Simulation summary

DFT-r2SCAN predicts that AuAg₇ (space group No. 12) has a near-Fermi-level density of states (DOS, window half-width ≈ 0.2 eV) of 0.235 states/eV per atom, a G_H of 30.73 GPa, a Hill-averaged Young's modulus of 84.24 GPa, a ν_VRH of 0.371, an aggregate compressional wave velocity V_P of 3.622 km/s and an aggregate shear-wave velocity V_S of 1.641 km/s.
vdW-DF-cx gives SnCd₃Se₂Te₂ (space group No. 160) (lattice fixed to that of Pb₃SnSe₂Te₂) a near-Fermi-level density of states (DOS, window half-width ≈ 0.2 eV) of 0.040 states/eV per atom.
r2SCAN+rVV10 predicts that Sn₂Cd₂Se₃Te (space group No. 38) has a near-Fermi-level density of states (DOS, window half-width ≈ 0.2 eV) of 0.205 states/eV per atom.
DFT-PBEsol gives ZnMgCaSi₂ (space group No. 119) (lattice fixed to that of CaAgZnSi₂) a near-Fermi-level density of states (DOS, window half-width ≈ 0.2 eV) of 0.316 states/eV per atom, a G_H of 40.38 GPa, a Hill-averaged Young's modulus of 104.4 GPa, a stiffness matrix element C11 of 129.0 GPa, a stiffness matrix element C12 of 50.34 GPa and a stiffness matrix element C13 of 61.01 GPa.
LAK gives vanadium(II) sulfide (VS) (space group No. 62) a near-Fermi-level density of states (DOS, window half-width ≈ 0.2 eV) of 0.841 states/eV per atom.
r2SCAN-L gives AuCd₆ (space group No. 148) (lattice fixed to that of Cd₆Cu) a near-Fermi-level density of states (DOS, window half-width ≈ 0.2 eV) of 0.275 states/eV per atom.
DFT-r2SCAN gives Zr₆LuSc (space group No. 187) a near-Fermi-level density of states (DOS, window half-width ≈ 0.2 eV) of 0.750 states/eV per atom.
DFT-HSE06 gives Cu₂CdBaP₂ (space group No. 164) a near-Fermi-level density of states (DOS, window half-width ≈ 0.2 eV) of 0.036 states/eV per atom.
TM gives Ge₂Si (space group No. 139) (initially I4/mmm) a near-Fermi-level density of states (DOS, window half-width ≈ 0.2 eV) of 0.411 states/eV per atom and an average v_F of 12.08 10⁵ m/s.
DFT (LDA) gives ZnMnSi (space group P4/nmm) (remark: not the ground state) a near-Fermi-level density of states (DOS, window half-width ≈ 0.2 eV) of 0.526 states/eV per atom, a near-E_F spin polarization of 12.07 % and a maximum site-projected spin moment of 1.672 Bohr magnetons.
LDA (VWN) predicts that CoTi (space group No. 221) has a near-Fermi-level density of states (DOS, window half-width ≈ 0.2 eV) of 1.348 states/eV per atom, an average v_F of 3.291 10⁵ m/s and a maximum site-projected spin moment of 0.000 Bohr magnetons.
DFT (LDA) predicts that Ti3TaCd2C2 (space group P3m1) (on the lattice of Ti3TaIn2C2) has a near-Fermi-level density of states (DOS, window half-width ≈ 0.2 eV) of 0.643 states/eV per atom.
DFT-r2SCAN gives chromium metal (Cr) (space group No. 229) ((001) biaxial strain, ε = -1%) a near-Fermi-level density of states (DOS, window half-width ≈ 0.2 eV) of 0.615 states/eV per atom, an average v_F of 5.723 10⁵ m/s, a ΔE vs. the undeformed cell of 4.189 meV/atom and a mean in-plane normal stress in the tension-positive convention of -6.233 GPa.
r2SCAN-L gives B19 PtTi (space group No. 51) a near-Fermi-level density of states (DOS, window half-width ≈ 0.2 eV) of 0.994 states/eV per atom and an average v_F of 3.368 10⁵ m/s.
DFT (LDA) gives Zr₅Sc (space group No. 8) (under an applied pressure of 1 GPa) (remark: doubtful: the average over energy may be far from the value at the Fermi level itself, and can even change the other way) a near-Fermi-level density of states (DOS, window half-width ≈ 0.2 eV) of 0.778 states/eV per atom.
DFT-PBEsol predicts that delafossite copper(I) ferrite (remark: doubtful: it relaxed to a cell whose proportions differ from the given one's by over 8%) has a near-Fermi-level density of states (DOS, window half-width ≈ 0.2 eV) of 0.795 states/eV per atom, an average v_F of 0.989 10⁵ m/s, a near-E_F spin polarization of -96.23 % and a maximum site-projected spin moment of 0.996 Bohr magnetons. In the lab, it shows an ordered moment of 4.4 μB (for Fe, by neutron diffraction).
LDA (VWN) gives Fe3Si (space group Fm-3m) (-2.4% uniaxial strain along [001]) a near-Fermi-level density of states (DOS, window half-width ≈ 0.2 eV) of 1.054 states/eV per atom, an average v_F of 1.755 10⁵ m/s, a near-E_F spin polarization of 32.62 % and a maximum site-projected spin moment of 2.386 Bohr magnetons. In experiments on unstrained Fe3Si (DO3 ordered, Fm-3m), the ordered moment is 1.35 μB (for Fe, polarized neutron diffraction).
PBEsol+SOC predicts that Nb₂TaP₃ (space group No. 71) (under an applied pressure of 3 GPa) has a near-Fermi-level density of states (DOS, window half-width ≈ 0.2 eV) of 0.644 states/eV per atom.
LAK predicts that rock-salt cobalt monoxide ((110) biaxial strain, ε = -0.8%) (remark: not the ground state) has a near-Fermi-level density of states (DOS, window half-width ≈ 0.2 eV) of 1.707 states/eV per atom, an average v_F of 0.922 10⁵ m/s, a near-E_F spin polarization of -99.98 % and a maximum site-projected spin moment of 2.702 Bohr magnetons. Experimentally, unstrained CoO (rock salt, Fm-3m) has an ordered moment of 3.8 μB (for Co).
r2SCAN+rVV10 predicts that Sn₃Te₄ (space group No. 166) has a near-Fermi-level density of states (DOS, window half-width ≈ 0.2 eV) of 0.194 states/eV per atom.
AM05 gives Pb2NbSnO6 (space group P4/mmm) (remark: doubtful) a near-Fermi-level density of states (DOS, window half-width ≈ 0.2 eV) of 0.337 states/eV per atom.
OFR2 gives OsCl2F6 (space group R-3) (remark: doubtful: the average over energy may be far from the value at the Fermi level itself, and can even change the other way) a near-Fermi-level density of states (DOS, window half-width ≈ 0.2 eV) of 0.828 states/eV per atom.
vdW-DF3-opt2 gives Bi₂GaTi₃Zr₃ (space group No. 189) a near-Fermi-level density of states (DOS, window half-width ≈ 0.2 eV) of 0.346 states/eV per atom.
rSCAN predicts that Cr3Si-type Nb₃Si has a near-Fermi-level density of states (DOS, window half-width ≈ 0.2 eV) of 1.308 states/eV per atom.
DFT-HSE06 gives zirconium monosulfide (ZrS) (space group No. 129) (under uniaxial strain of +1% in the [100] direction) a near-Fermi-level density of states (DOS, window half-width ≈ 0.2 eV) of 0.477 states/eV per atom and an average v_F of 6.138 10⁵ m/s.
DFT (LDA) gives CoSmSi (space group No. 129) a near-Fermi-level density of states (DOS, window half-width ≈ 0.2 eV) of 4.205 states/eV per atom, a near-E_F spin polarization of 83.88 % and a maximum site-projected spin moment of 5.566 Bohr magnetons.
DFT (LDA) predicts that HfFeAl5 (space group P4/mmm) (remark: doubtful: the average over energy may be far from the value at the Fermi level itself, and can even change the other way) has a near-Fermi-level density of states (DOS, window half-width ≈ 0.2 eV) of 0.385 states/eV per atom.
TM gives BiYLa₂Te₂ (space group No. 44) a near-Fermi-level density of states (DOS, window half-width ≈ 0.2 eV) of 0.551 states/eV per atom.
TM gives BiIn₄ (space group No. 64) (remark: doubtful) a near-Fermi-level density of states (DOS, window half-width ≈ 0.2 eV) of 0.435 states/eV per atom.
DFT-PBEsol predicts that Cr₃Ge (space group No. 225) ((111) biaxial strain, ε = +1%) has a near-Fermi-level density of states (DOS, window half-width ≈ 0.2 eV) of 0.876 states/eV per atom, an average v_F of 2.182 10⁵ m/s, a near-E_F spin polarization of -48.12 %, a maximum site-projected spin moment of 1.432 Bohr magnetons, a magnetocrystalline anisotropy energy (positive for an easy axis) of 0.001 meV/atom and a K_u of 0.017 MJ/m³.
BEEF-vdW gives Ni₄Pt₂FeMn (space group No. 25) ((001) biaxial strain, ε = -0.8%) a near-Fermi-level density of states (DOS, window half-width ≈ 0.2 eV) of 0.748 states/eV per atom, a near-E_F spin polarization of -31.68 % and a maximum site-projected spin moment of 3.437 Bohr magnetons.
DFT-PBEsol gives CoUBa₂S₆ (space group No. 225) a near-Fermi-level density of states (DOS, window half-width ≈ 0.2 eV) of 0.831 states/eV per atom, a near-E_F spin polarization of 96.73 %, a G_H of 26.02 GPa, a Hill-averaged Young's modulus of 70.63 GPa, a stiffness matrix element C11 of 110.1 GPa and a stiffness matrix element C12 of 68.68 GPa.